Computed values

## ordered CdS$_{0.25}$Se$_{0.75}$ [#25]
DFT-r2SCAN results
volume: 27.9 Å³ per atom

## Cd$_{2}$As$_{3}$I [#15]
DFT-r2SCAN results
volume: 27.2 Å³ per atom
lab value: volume 26.35 Å³/atom (diffraction)